{"formula": "SnO2", "case": "(100) thin film, approximately 11 Å thick, with S on the outermost O sites", "xc": "r²SCAN", "WF [eV]": 5.79}
{"formula": "zinc-blende InSb", "sg": "F-43m, No. 216", "case": "(110) surface plane, 13.8 Å slab", "xc": "WC", "valence band maximum below the vacuum level [eV]": 4.41, "observed": "ionisation energy 4.77 eV (single crystal, (110) face, photoelectric threshold)"}
{"formula": "1T-SnSe2", "case": "atomically thin sheet, thickness of 5 layers", "xc": "LDA", "valence band maximum below the vacuum level [eV]": 5.85}
{"formula": "V3Al3Bi2Sb", "sg": "C2", "xc": "TPSS", "remark": "doubtful: it includes the strain energy of another functional's geometry", "mixing enthalpy with respect to P3112 VAlBi and P3112 VAlSb [meV/atom]": 8.026}
{"formula": "YAlO3", "sg": "R-3c, No. 167", "case": "(11-20) surface plane, 8.0 Å slab", "xc": "GGA-PBEsol", "remark": "doubtful: it includes the strain energy of another functional's geometry", "surface energy γ [J m⁻²]": 1.61}
{"formula": "InZnSiN3", "sg": "Cc, No. 9", "xc": "r²SCAN", "computed energy band gap [eV]": 1.98}
{"formula": "BaSrMg2", "case": "(010) thin film, thickness ≈ 8 Å, indices referred to the ordered cell, Ca substituted for the outermost Ba", "xc": "GGA-PBE", "WF [eV]": 2.59}
{"formula": "TiNbO4", "sg": "I-4m2", "case": "Hf substituting for Ti, 1 in 5", "xc": "GGA-PBEsol", "unit cell dimension a [Å]": 3.916, "c-axis lattice parameter [Å]": 9.713, "mean dopant-site bond length (CN = 6) [Å]": 2.070, "atomic volume change ΔΩ/Ω_0 [%]": 2.359}
{"formula": "BaSr3F8", "sg": "Pm-3m", "xc": "r²SCAN", "unit cell dimension a [Å]": 5.897}
{"formula": "RuNiGeSi", "sg": "Pmn21", "xc": "SevenNet-l3i5 (machine-learned potential)", "VRH shear modulus G [GPa]": 60.62, "Hill Young's modulus E_H [GPa]": 164.3, "ν (Hill average)": 0.355, "longitudinal wave velocity of the polycrystalline aggregate [km s⁻¹]": 5.855, "polycrystalline transverse sound velocity [km s⁻¹]": 2.773, "Debye temperature Θ_D from the average sound velocity [K]": 388.0}
{"formula": "Ta2CSe", "sg": "P-6m2, No. 187", "case": "(11-20) surface plane, 7.9 Å slab", "xc": "GGA-PBE", "nearest-neighbor distance averaged over all atoms [Å]": 2.272, "film thickness (nucleus to nucleus) [Å]": 7.291, "shortest interatomic distance d_min [Å]": 2.038}
{"formula": "AlIn3P4", "sg": "P-43m, No. 215", "xc": "PBE+D4", "incompressibility [GPa]": 71}
{"formula": "GaAl2N3", "sg": "Cmc2_1, No. 36", "case": "(100) surface plane, 4.7 Å slab", "xc": "RPBE", "computed minimum direct band gap [eV]": 1.947, "observed": "GaAl2N3 (alloy, P63mc): band gap 4.87 eV (film, optical transmittance and reflectance)"}
{"formula": "Cu", "sg": "Fm-3m", "case": "(001) surface, 3.6 Å film", "xc": "GGA-PBEsol", "WF [eV]": 4.85, "observed": "work function 4.6 eV (single crystal, (001) face)"}
{"formula": "InBPSb", "sg": "P3m1, No. 156", "case": "(11-20) surface plane, 3.9 Å slab", "xc": "GGA-PBEsol", "nearest-neighbor distance averaged over all atoms [Å]": 2.111, "film thickness (nucleus to nucleus) [Å]": 2.505, "shortest interatomic distance d_min [Å]": 1.869}
{"formula": "Na2PtO3", "sg": "Fddd, No. 70", "case": "Ga at the Pt position, 1 of 4 replaced", "xc": "GGA-PBE", "unit cell dimension a [Å]": 6.470, "lattice parameter b [Å]": 9.064, "c-axis lattice parameter [Å]": 18.89, "mean dopant-site bond length (CN = 6) [Å]": 2.074, "atomic volume change ΔΩ/Ω_0 [%]": -0.713}